First-principles data

compound	symmetry	case	functional	remark	result	experimental value
SnAu₂Sr₂	C2/m, no. 12	-	SevenNet-l3i5 (machine-learned potential)	-	volume 28.5 Å³/atom	-
cubic perovskite HgCsF₃	Pm3̄m, no. 221	ε_biax = -2.4% in the (111) plane	DFT-PBEsol	doubtful	hole mass (harmonic mean over directions) 0.839 m_e	-
ZnMnO3	R-3	-	DFT (LDA)	doubtful: it includes the strain energy of another functional's geometry	formation energy -1.91 eV/atom	-
SrSnPbTe3	Imm2	-	DFT (LDA)	doubtful	hole mass (harmonic mean over directions) 0.159 m_e	-
AlZnRh₂	P4/mmm, no. 123	-	DFT-HSE06	-	formation energy -1.03 eV/atom	-
MgPbS₂	R3̄m, no. 166	-	PBEsol0	-	computed smallest direct gap 2.564 eV	-
LiLuNiSn	F-43m	-	DFT (LDA)	-	elastic constant C44 83.85 GPa; Poisson's ratio (Hill average) 0.219; longitudinal speed of sound in a polycrystal 4.596 km/s; transverse speed of sound in a polycrystal 2.756 km/s; elastic Debye temperature 363.5 K	-
NiCrP	P6̄2m, no. 189	-	rVV10	-	density of states within about 0.4 eV of the Fermi level 0.824 states/eV per atom; spin polarisation near the Fermi level 13.94 %; largest spin moment on one atom 2.281 μB	-
InKH₂F₄	I422, no. 97	-	vdW-DF2	-	elastic Debye temperature 252.4 K	-
K₃CsTe₂	P4̄m2, no. 115	-	r2SCAN+D3(BJ)	-	computed band gap 2.26 eV	-
Ni₇Ge	Fm3̄m, no. 225	ε_biax = +2.4% in the (001) plane	PBEsol+DMFT	-	largest lasting moment of a d shell in the paramagnet 0.301 μB; largest instantaneous moment of a d shell 1.046 μB; mass enhancement of the quasiparticles 2.016	-
TiSnS3Se	Pm	at 4 GPa	rVV10	-	volume 20.8 Å³/atom	-
Zn₃AgMg₂	R3̄m, no. 166	-	rSCAN	-	density of states within about 0.4 eV of the Fermi level 0.241 states/eV per atom	-
Si3Ge5	P-43m	-	DFT-PBEsol	-	formation energy 0.01 eV/atom	-
Cu₃Pt	P6₃/mmc, no. 194	-	DFT-PBEsol	without LO-TO splitting	highest zone-center phonon 244 cm-1	-
Ga2SiS	I-42d	+2% uniaxial strain along [100]	r2SCAN+D4	-	computed band gap 1.64 eV	-
Co₃Si	P6₃/mmc, no. 194	+2.4% axial strain in the [0001] direction	HISS	without LO-TO splitting	highest zone-center phonon 381 cm-1	-
AlCuS₂	P4₂/m, no. 84	-	DFT-PBEsol	-	mean electronic relative permittivity 4.846; long-wavelength refractive index (mean over directions) 2.201; birefringence (extraordinary less ordinary index) 0.127	AlCuS2 (chalcopyrite, I-42d): refractive index = 2.4
GaInN₂	Pmn2₁, no. 31	-	DFT-HSE06	-	computed band gap 1.54 eV	In0.5Ga0.5N (alloy, wurtzite, P63mc): band gap = 1.75 eV (film, 295 K, optical absorption)
AlSc₃GaN₅	P1, no. 1	-	DFT-PBEsol	doubtful	electron effective mass 5.43 m_e	-
Sn₂Be₂P₃As	C2, no. 5	ε_biax = -2.4% in the (001) plane	DFT-HSE06	-	computed band gap 1.35 eV	-
Al₃GaN₄	P3m1, no. 156	under 15 GPa pressure	PET-OMat-S (machine-learned potential)	-	mean lattice thermal conductivity at 300 K 178.8 W/(m K); lattice thermal conductivity across the c axis at 300 K 221.1 W/(m K); lattice thermal conductivity along the c axis at 300 K 94.42 W/(m K); mean lattice thermal conductivity at 300 K with a single isotope of each element 187.9 W/(m K)	-
WMoSi2	Imm2	on the lattice of WTiSi2	r2SCAN+D3(BJ)-ATM+SOC	-	density of states within about 0.2 eV of the Fermi level 0.735 states/eV per atom; mean Fermi velocity 4.937 10⁵ m/s	-
Fe₂O₅	C2/m, no. 12	with the lattice vectors of Ru₂O₅	DFT-HSE06	-	computed band gap 0.00 eV	-
TaTi₃C	Pm3̄m, no. 221	-	N12	-	lowest optical phonon at the zone centre (negative if imaginary) 135.0 cm⁻¹	-
Mg2SCl2	P-3m1	-	r2SCAN+rVV10	-	electron effective mass 0.49 m_e	-
Ni₄SnZr	F4̄3m, no. 216	under 2.5 GPa pressure	HSE12s	without LO-TO splitting	highest zone-center phonon 356 cm-1	-
NaKCsSb	P3̄m1, no. 164	-1.5% axial strain in the [112̄0] direction	DFT-PBEsol	without LO-TO splitting	highest zone-center phonon 153 cm-1	-
Ga₂InP₂As	I4̄m2, no. 119	-	DFT-PBEsol	-	elastic constant C13 54.59 GPa; elastic constant C33 113.0 GPa; elastic constant C44 53.21 GPa; Poisson's ratio (Hill average) 0.262; Vickers hardness (empirical estimate) 6.258 GPa; longitudinal speed of sound in a polycrystal 5.184 km/s	-
Ti₃O	R3̄c, no. 167	with the lattice vectors of Zr₃O	DFT-r2SCAN	without LO-TO splitting	highest zone-center phonon 304 cm-1	-
RhMnCaP₂	I4̄m2, no. 119	-	DFT-PBEsol	-	bulk modulus 119 GPa	-
CuSrBaLiO₄	Pmmm, no. 47	-	PBEsol+U	-	volume 13.9 Å³/atom	-